Computed values

Measurements on Bi2Mo3O12 (P21/c) find a volume of 13.99 Å³/atom (diffraction). At the r2SCAN meta-GGA level, bismuth molybdenum oxide (Bi2Mo3O12) in No. 60 (spin polarization neglected) shows a mean atomic volume of 21.8 A^3/atom.

According to DD-r2SCANH with spin-orbit coupling, magnesium arsenide (Mg3As2) in No. 122 has an excess of the smallest direct bandgap over the fundamental bandgap at the DD-r2SCANH level of 0.00 eV.

According to r2SCAN meta-GGA, Er3WN3 in P4/nmm has a mass density of 12.06 g/cm3, a formation energy ΔEcp relative to the most competing phases of 72 meV atom⁻¹ and a N(EF) of 0.15 per eV per atom.

At the r2SCAN meta-GGA level, thorium osmium phosphide (ThOs2P2) in No. 15 shows a mean atomic volume of 18.6 A^3/atom.

According to r2SCAN+rVV10, platinum tin iodide (PtSnI6) in No. 148 has a ΔEf of -0.24 eV per atom.

At the r2SCAN+U level, palladium indium tungsten oxide (PdIn11W12O48) in No. 8 shows a mass density of 8.28 g/cm3 and a formation energy ΔEcp relative to the most competing phases of 43 meV atom⁻¹.

According to DD-r2SCANH with spin-orbit coupling, HfO2 in Pca21 has an excess of the smallest direct bandgap over the fundamental bandgap at the DD-r2SCANH level of 0.28 eV.

According to DFT (PBEsol), intermetallic LiTaGa2(100) surface in No. 123 has an electron work function of 3.69 eV.

At the r2SCAN meta-GGA level, CoIr7Au in P-3m1 shows a ΔEf of 0.05 eV per atom.

According to r2SCAN meta-GGA, tantalum tungsten carbide (Ta2WC3) in No. 71 has a magnetic moment of 0.00 μB per atom.

According to HSE06 hybrid DFT, terbium tantalum oxide (TbTa3O9) in No. 12 (remark: 4f moments left out) has a magnetic moment of 0.00 μB per atom.

According to r2SCAN+rVV10, AlV(P2O7)2 in No. 2 has a ΔEf of -2.52 eV per atom.

According to r2SCAN+rVV10, rubidium lanthanum titanium oxide (RbLaTi2O6) in No. 221 has a ΔEf of -3.36 eV per atom.

At the DD-r2SCANH with spin-orbit coupling level, NaLuP2S6 in No. 5 shows a theoretical bandgap energy of 4.30 eV.

At the r2SCAN meta-GGA level, zirconium indium boride (ZrInB) in No. 164 shows a mean atomic volume of 16.8 A^3/atom.

At the r2SCAN meta-GGA level, lead technetium oxide (PbTcO3) in No. 167 shows a ΔEf of -1.50 eV per atom.